PBEsol predicts that RuCoIrNiSi8 in Pmm2 has an average distance from Ir to its 8 nearest neighbors of 2.448 Å.

rev-vdW-DF2 gives the D019 WIr3 (0001) surface (thickness t = 4.4 Å) (remark: doubtful: it includes the strain energy of another functional's geometry) a γ_surf of 3.00 J/m².

AM05 predicts that a neutral germanium vacancy defect (v_Ge) (site 6 of 6) in Ge3C in P3m1 (32-atom host supercell, C-rich regime) (remark: doubtful: it includes the strain energy of another functional's geometry) has a defect formation energy of 0.19 eV.

PET-OMAD-S (machine-learned potential) gives a neutral H interstitial in MoAl5 in P6322 (36-atom cell, Al-rich) a defect formation energy of 0.49 eV.

LDA gives BaAl4 in I4/mmm an electronic DOS in a window of about ±0.4 eV centered on the Fermi energy of 0.288 states/eV per atom.

HSE06@PBE predicts that a nanosheet of WMoO6 in Pmc21 (2-layer stack) has a theoretical smallest direct gap of 3.197 eV.

LDA gives a (110)-cut slab of TiAu (approx. thickness 7 Å, Cu instead of the outermost Au) (remark: doubtful) a vacuum work function of 3.59 eV.

LDA gives the chalcopyrite MgSnAs2 (110) surface (thickness t = 8.6 Å) a theoretical smallest direct gap of 1.030 eV.

PBE gives TiMoN in I-4m2 ((001) biaxial strain, ε_∥ = +0.8%) a lattice parameter a of 4.280 Å and a lattice constant c of 7.953 Å.

rev-vdW-DF2 gives alpha-molybdenum(III) chloride in C2/m a largest local magnetic moment (spin contribution) of 0.795 μB.

r2SCAN gives Zr2CSi in Pmc21 a lattice parameter a of 3.416 Å, a lattice constant b of 5.066 Å, a lattice constant c of 6.780 Å, a calculated density of 6.300 g/cm³, a nearest-neighbor distance averaged over all atoms of 2.365 Å and an average distance from Zr to its 7 nearest neighbors of 2.647 Å.

PBE predicts that the (001) surface of ScAlO3 perovskite in Pnma (7.5 Å film) has a valence band maximum below the vacuum level of 6.46 eV.

PBE+D3(BJ) predicts that a nanosheet of TaMo2S5Se in Cm (1-layer) has an energy of cleavage of 0.59 J/m².

PBE predicts that the Ta2HfSi6 (001) surface in C222 (thickness t = 19.9 Å) has a vacuum work function of 4.26 eV.

LDA predicts that HfNbO4 in P-4m2 (remark: doubtful) has an electronic DOS in a window of about ±0.4 eV centered on the Fermi energy of 0.517 states/eV per atom.

PBEsol predicts that the wurtzite cadmium monosulfide (11-20) surface in P63mc (thickness t = 6.2 Å) has a nearest-neighbor distance averaged over all atoms of 2.471 Å, a height difference between the highest and lowest nuclei in the film of 4.397 Å and a closest atom–atom distance of 2.441 Å.

PBEsol predicts that the (001) surface of HfMoSi in Pnma (4.1 Å film) has a vacuum work function of 4.40 eV.

LDA gives PtPdSi2 in Pmc21 (with +2.4% equibiaxial strain parallel to (010) in the ordered crystal's frame) an electronic DOS in a window of about ±0.4 eV centered on the Fermi energy of 0.235 states/eV per atom.

r2SCAN gives TiAgAl2 in P4/mmm a lattice parameter a of 2.884 Å and a lattice constant c of 7.745 Å.

HSE06@PBE gives 3C-carborundum in F-43m a theoretical smallest direct gap of 5.769 eV. In the lab, it shows a smallest direct gap of 6.0 eV (3C, 298 K).

PBE gives the Heusler ScCu2In (110) surface (thickness t = 9.1 Å) a γ_surf of 1.27 J/m².

HSE06@PBE gives a neutral magnesium-on-zinc antisite (Mg_Zn) in Mg3ZnSe4 in R-3m (periodic cell with 32 atoms) a theoretical widest DOS gap near the Fermi level E_F of 1.762 eV and a theoretical E_LUMO − E_HOMO of 1.762 eV.

PBEsol predicts that the WMoSi4 (100) surface in Cmmm (thickness t = 11.2 Å) has an electronic DOS in a window of about ±0.2 eV centered on the Fermi energy of 0.417 states/eV per atom.

PBEsol predicts that a neutral indium vacancy defect (v_In) (site 1 of 3) in InGaN2 in P3m1 (periodic cell with 36 atoms) has a net spin magnetic moment per cell of 3 μB and a largest local magnetic moment (spin contribution) of 0.513 μB.

LDA predicts that Ti2CN in R-3m has an electronic DOS in a window of about ±0.2 eV centered on the Fermi energy of 0.324 states/eV per atom and an average Fermi velocity of 6.112 10⁵ m/s.

revTPSS gives the (010) surface of Ge5SSe2Te2 in Cm (6.0 Å film) (remark: doubtful: it includes the strain energy of another functional's geometry) a γ_surf of 0.33 J/m².

r2SCAN predicts that a neutral cadmium vacancy defect (v_Cd) (next to 4 S) in HgCd3S3Se in P3m1 (periodic cell with 32 atoms) has an average outward relaxation of the first-neighbor shell around the defect of -0.052 Å and a largest atomic shift in the host crystal of 0.152 Å.

PBEsol predicts that a substitutional iodine impurity at the sulfur site (I_S) in sulvanite-type copper tantalum sulfide (site fraction 1/16) has a lattice parameter a of 5.446 Å and an average distance from the dopant site to its 4 nearest neighbors of 2.733 Å.

PBE predicts that a substitutional barium impurity at the lanthanum site (Ba_La) in CaC2-type lanthanum carbide (site fraction 1/8) has an electronic DOS in a window of about ±0.4 eV centered on the Fermi energy of 0.311 states/eV per atom.

PBE predicts that the Fe2ZrSi2 (100) surface in I4/mmm (thickness t = 3.8 Å) (remark: doubtful) has an electronic DOS in a window of about ±0.2 eV centered on the Fermi energy of 1.296 states/eV per atom.

LDA gives a neutral F interstitial in Ge7Si in P3m1 (32-atom cell, Si-rich) (remark: doubtful: it includes the strain energy of another functional's geometry) a defect formation energy of -2.71 eV.

PBE+D3(BJ) gives indium monoarsenide a volume of 28.7 Å³ per atom. Measurements on it find a volume of 27.79 Å³/atom (diffraction).